First-principles data

trigonal MgCdSSe (space group P3m1, No. 156) | r2SCAN+rVV10 | volume per atom: 25.5 Å³/atom
rhombohedral Co4Cu (space group R-3m, No. 166) | MEAM (force field) | volume per atom: 11.3 Å³/atom
trigonal Mg2HgZnS4 (space group P3m1, No. 156) | HSE06 hybrid DFT | volume per atom: 22.8 Å³/atom
trigonal BiSeBr (space group P3m1, No. 156) | PET-MAD-S 1.6+D3(BJ) (machine-learned potential) | volume per atom: 31.3 Å³/atom
TiW3 (space group Immm) | SevenNet-0 (machine-learned potential) | volume per atom: 16.0 Å³/atom
orthorhombic VFe3 (space group Fmmm, No. 69) | DFT (PBEsol) (remark: doubtful) | volume per atom: 11.3 Å³/atom
rhombohedral CsRbI2Cl12 (space group R-3m, No. 166) | r2SCAN meta-GGA | volume per atom: 31.6 Å³/atom
monoclinic Nb2TeS2 (space group Cm, No. 8) | DFT (PBEsol) | volume per atom: 20.3 Å³/atom
rhombohedral Rb3KZnP2 (space group R3m, No. 160) | DFT (PBEsol) | volume per atom: 36.2 Å³/atom
monoclinic Ag4TeSe3S2 (space group Cm, No. 8) | DFT (PBEsol) | volume per atom: 19.9 Å³/atom
hexagonal LaAgPb (space group P63mc, No. 186) | PET-OMat-S (machine-learned potential) | volume per atom: 28.1 Å³/atom
Al4N2PSb (space group Amm2) | r2SCAN meta-GGA | volume per atom: 16.1 Å³/atom
SnSi (space group P63/mmc) | MACE-MPA-0 (machine-learned potential) | volume per atom: 27.4 Å³/atom
ThPo2Br2 (space group C2/m) | DFT (PBEsol) | volume per atom: 34.9 Å³/atom
hexagonal KZnSb (space group P63/mmc, No. 194) | r2SCAN meta-GGA | volume per atom: 31.2 Å³/atom [measured: volume = 31.24 Å³/atom (diffraction)]
tetragonal VRhNi2 (space group P4/mmm, No. 123) | r2SCAN meta-GGA | volume per atom: 11.8 Å³/atom
rhombohedral Ir3TeS (space group R3, No. 146) | DFT (PBEsol) | volume per atom: 17.5 Å³/atom
Zr2I2BrCl (space group P1) | vdW-DF3-opt1 | volume per atom: 28.5 Å³/atom
Cd2SePo (space group I-42d) | r2SCAN-L | volume per atom: 33.7 Å³/atom
monoclinic Y4SnSbSe2 (space group P2/m, No. 10) | vdW-DF2 | volume per atom: 29.3 Å³/atom
Cd2SeTe (space group I-42d) | PET-MAD-S 1.6 (machine-learned potential) | volume per atom: 32.0 Å³/atom
rhombohedral Mn3Cr5Fe3Si5 (space group R3m, No. 160) | r2SCAN meta-GGA (remark: doubtful) | volume per atom: 11.8 Å³/atom
Mo3AsP2 (space group R32) | DFT (PBEsol) | volume per atom: 14.7 Å³/atom
rhombohedral ScInTe2 (space group R-3m, No. 166) | r2SCAN meta-GGA | volume per atom: 30.8 Å³/atom
tetragonal PbSn4STe4 (space group I4/mmm, No. 139) | MACE-MPA-0 (machine-learned potential) | volume per atom: 31.7 Å³/atom
monoclinic B4NP2As (space group Cm, No. 8) | r2SCAN meta-GGA | volume per atom: 11.1 Å³/atom
tetragonal Ti3Te2 (space group I4/mmm, No. 139) | vdW-DF2 | volume per atom: 25.0 Å³/atom
tetragonal Np4O4I3Br (space group I4mm, No. 107) | rev-vdW-DF2 | volume per atom: 23.3 Å³/atom
NiCuTe4 (space group P2/m) | DFT (PBEsol) | volume per atom: 22.3 Å³/atom
ScInSe2 (space group R3m) | SevenNet-0 (machine-learned potential) | volume per atom: 26.3 Å³/atom
rhombohedral Hf3NbN4 (space group R-3m, No. 166) | PET-OMat-S (machine-learned potential) | volume per atom: 11.5 Å³/atom
LaYTaNbO8 (space group C2) | DFT (PBEsol) | volume per atom: 12.8 Å³/atom